At the HSE06 level, intermetallic YIrIn (C2/m) shows a Debye temperature from elastic wave velocities of 228.4 K.
As measured, Rb2SeCl6 (Fm-3m) has a volume of 27.59 Å³/atom (diffraction). At the PET-MAD-S 1.6 (machine-learned potential) level, Rb$_{2}$SeCl$_{6}$ (Fm-3m) shows a mean atomic volume of 28.4 Å3/atom.
At the r2SCAN level, intermetallic Ta$_{2}$W$_{5}$ (C2/m) shows a mean atomic volume of 16.4 Å3/atom.
According to PBEsol, lithium yttrium ruthenium oxide (LiY$_{2}$RuO$_{6}$) (C2/m) (at 10 GPa) has a maximum local spin moment of 1.886 μ_B.
At the PBEsol level, intermetallic ZrTaMo$_{4}$ (Cmmm) (+2.4% shear strain between [010] and [001]) shows a density of states within about 0.2 eV of the Fermi energy of 0.541 states/eV per atom, an energy difference ΔE with respect to the unstrained lattice of 2.381 meV per atom and a σ$_{shear}$ of 1.992 GPa.
At the LDA level, C16H2Br2F10N4 (P-1) (at 6 GPa) shows a m$_{h}$* (harmonic average over directions) of 1.938 m_e.
In experiments on unstrained SrSnO3 (Pnma), the band gap is 3.93 eV. According to DD-PBE0, strontium tin oxide (SrSnO$_{3}$) (Imma) (+3.6% uniaxial strain along [010], other dimensions held) has a theoretical energy band gap of 3.49 eV.
Experiment gives Fe2O3 (α, corundum, R-3c) an ordered moment of 5 μB (for Fe). At the r²SCAN-L level, post-perovskite Fe2O3 (Cmcm) shows a density of states within about 0.2 eV of the Fermi energy of 0.752 states/eV per atom, a spin polarisation near the Fermi level of 2.65 % and a maximum local spin moment of 3.879 μ_B.
According to r2SCAN, intermetallic SrMgAg$_{2}$In$_{2}$ (P-3m1) has a length of lattice vector a of 4.758 Å, a c-axis length of 7.614 Å, a volumetric mass density of 6.200 g/cm^3 and an average nearest-neighbor distance of 2.936 Å.
At the PBEsol level, intermetallic CoNi$_{2}$Cu$_{2}$Al$_{5}$ (P4mm) shows a lowest optical-branch frequency at the BZ center (negative for an imaginary mode) of 92.92 cm^-1.
As measured, C16H4Cl4N4 (P-1) at ambient pressure has a volume of 12.89 Å³/atom (296 K, diffraction). According to r²SCAN+D3(BJ), C$_{16}$H$_{4}$Cl$_{4}$N$_{4}$ (P-1) (at 0.5 GPa) has a mean atomic volume of 12.0 Å3/atom.
At the SCAN level, zirconium nickel silicide (Zr$_{4}$NiSi$_{4}$) (C2/m) (remark: doubtful: it includes the strain energy of another functional's geometry) shows a formation enthalpy of -0.96 eV atom⁻¹.
According to r2SCAN, intermetallic V$_{3}$Ta$_{4}$ (R-3) (on the lattice of V3Mo4) has an average nearest-neighbor distance of 2.625 Å and an average distance from the Ta site to its 8 nearest neighbors of 2.668 Å.
At the LDA level, Sb$_{3}$GaS$_{4}$Te$_{2}$ (Cm) (on the lattice of In3GaS4Te2) shows a density of states within about 0.2 eV of the Fermi energy of 0.156 states/eV per atom.
At the HSE12 level, intermetallic ZnRh$_{7}$ (Fm-3m) shows a theoretical energy band gap of 0.00 eV.
At the WC level, intermetallic MoNi$_{7}$ (P-6m2) shows a density of states within about 0.2 eV of the Fermi energy of 1.169 states/eV per atom.
At the HSE06 level, SrN6 (P21/m) (+0.5% uniaxial strain along [100]) shows a theoretical direct band gap of 5.191 eV and a median energy of optical excitations of 7.117 eV.
At the LDA level, cubic perovskite rubidium calcium hydride (+2.4% biaxial strain in the (001) plane, other dimensions held) (remark: doubtful) shows an electron band mass of 0.49 m_e.
At the HISS level, intermetallic Mn$_{4}$FePtCo$_{4}$ (P4mm) shows a theoretical energy band gap of 0.00 eV.
According to MACE-MPA-0 (machine-learned potential), TiTaO4 (I-4m2) (+1.6% biaxial strain in the (001) plane) has an energy difference ΔE with respect to the unstrained lattice of 5.404 meV per atom and an average of the two in-plane principal stresses (tension taken as positive) of 4.293 GPa.
At the r2SCAN level, ScAgO2 (P63/mmc) shows a mean atomic volume of 13.9 Å3/atom.
At the MACE-MPA-0 (machine-learned potential) level, FeNi2Al4 (I4/mmm) shows an incompressibility of 140 GPa.
At the r²SCAN+D3(BJ) level, barium manganese oxide (BaMn$_{2}$O$_{8}$) (P-3m1) shows a mean atomic volume of 16.4 Å3/atom.
At the HSE06 level, barium zirconium tantalum oxide (Ba$_{2}$ZrTaO$_{6}$) (Fm-3m) shows a mean atomic volume of 14.2 Å3/atom.
At the LMBJ level, Mg2C3 (Pnnm) (+2% biaxial strain in the (001) plane, other dimensions held) shows a theoretical direct band gap of 3.088 eV.
When Bi3Se4 (R-3m) is measured, the volume is 29.67 Å³/atom (diffraction). At the r²SCAN+rVV10 level, Bi3Se4 (R-3m) shows a mean atomic volume of 29.1 Å3/atom.
According to PBEsol, Ba3BiAs4 (Immm) has a mean atomic volume of 32.7 Å3/atom.
According to SCAN+rVV10, YSO (Cm) (remark: doubtful) has an electron band mass of 1.74 m_e.
According to r2SCAN, antiperovskite Ti$_{3}$InN (-2.4% biaxial strain in the (111) plane) has a mean atomic volume of 14.5 Å3/atom.
At the MN15-L level, zirconium iridium nickel silicide (Zr$_{2}$IrNi$_{3}$Si$_{4}$) (P-4m2) (+0.5% biaxial strain in the (001) plane) shows a density of states within about 0.2 eV of the Fermi energy of 0.365 states/eV per atom.
According to r2SCAN, Mn5Cu (Cmmm) has a formation enthalpy of 0.00 eV atom⁻¹.
According to HISS, intermetallic Mn$_{2}$Co$_{3}$Au$_{3}$ (Pmmm) (remark: doubtful: it relaxed to a cell whose proportions differ from the given one's by over 8%) has a mean atomic volume of 15.5 Å3/atom.